First-principles data

crystal	symmetry	system	experiment	theory	remark	result
BaAg2Ge2	-	(100) film, about 9 Å thick	-	DFT (LDA)	-	electron work function 3.65 eV
Sr2CoAuN	P4/mmm, No. 123	neutral Co vacancy (V_Co), 30-site supercell, all Δμ = 0 relative to the elemental phases	-	PET-OMat-S (machine-learned potential)	-	formation energy 1.65 eV
Ca4Sn3GeN8	R-3m, No. 166	-	-	DFT (PBEsol)	-	calculated largest spacing between adjacent energy levels near the Fermi level 1.410 eV; calculated highest occupied to lowest unoccupied eigenvalue gap 1.410 eV
Au	Im-3m	-	Au (Fm-3m): volume = 16.88 Å³/atom (293 K, diffraction)	SevenNet-0 (machine-learned potential)	-	V/N 18.3 Å^3/atom
CoPdNi5	R3m, No. 160	-	-	DFT (PBEsol)	without LO-TO splitting	highest phonon wavenumber at q = 0 (without LO–TO splitting) 299 cm⁻¹
Ti2InN	R-3m, No. 166	(11-20)-oriented surface, 6.1 Å slab	-	DFT (LDA)	-	density of states within about 0.2 eV of the Fermi energy 0.718 states/eV per atom
Ba2RuN2	I4/mmm	neutral Ru interstitial, 25-atom cell, from the pure elements	-	vdW-DF-cx	doubtful: it includes the strain energy of another functional's geometry	formation energy 2.63 eV
Ag6Al	R-3, No. 148	(0001)-oriented surface, 7.0 Å slab	-	HISS	-	calculated band gap 0.00 eV
Pu4Sb3P	Pm-3m, No. 221	-	-	PET-OMat-S (machine-learned potential)	-	E_form -0.74 eV/atom
In3GaAl3P7	R3m, No. 160	Mg at the In position (Mg_In) (site 1 of 3), on 1 of 9 sublattice sites	-	hybrid DFT (HSE06)	-	calculated largest spacing between adjacent energy levels near the Fermi level 1.701 eV; calculated highest occupied to lowest unoccupied eigenvalue gap 0.000 eV
BaMgAuAg	R3m	(11-20) surface, 7.1 Å film	-	DFT (r2SCAN)	-	electron work function 3.02 eV
La3ScN2O3	Cm	-	-	hybrid DFT (HSE06)	-	density ρ 5.626 g/cc; average nearest-neighbour interatomic distance 2.293 angstrom; cell parameter a 12.08 angstrom; lattice parameter b 3.543 angstrom; unit-cell parameter c 8.896 angstrom; β (conventional cell) 123.5 degrees
stannite-type copper zinc germanium sulfide	-	Sn at the Cu position (Sn_Cu), on 1 of 10 sublattice sites	-	DFT (r2SCAN)	-	cell parameter a 5.328 angstrom; unit-cell parameter c 10.87 angstrom; average bond length at the dopant site (4 nearest neighbors) 2.720 angstrom; change in cell volume per atom 4.197 %
SrPd2In	R-3m, No. 166	(11-20)-oriented surface, 11.5 Å slab	-	hybrid DFT (HSE06)	-	density of states within about 0.2 eV of the Fermi energy 0.443 states/eV per atom
Sr2ZnPAs	P21/m, No. 11	(100)-oriented surface, 14.1 Å slab	-	HISS	-	ionisation energy 3.55 eV
Mg2Cd4SeTe5	P3m1, No. 156	-	-	hybrid DFT (HSE06)	-	calculated largest spacing between adjacent energy levels near the Fermi level 1.477 eV; calculated highest occupied to lowest unoccupied eigenvalue gap 1.477 eV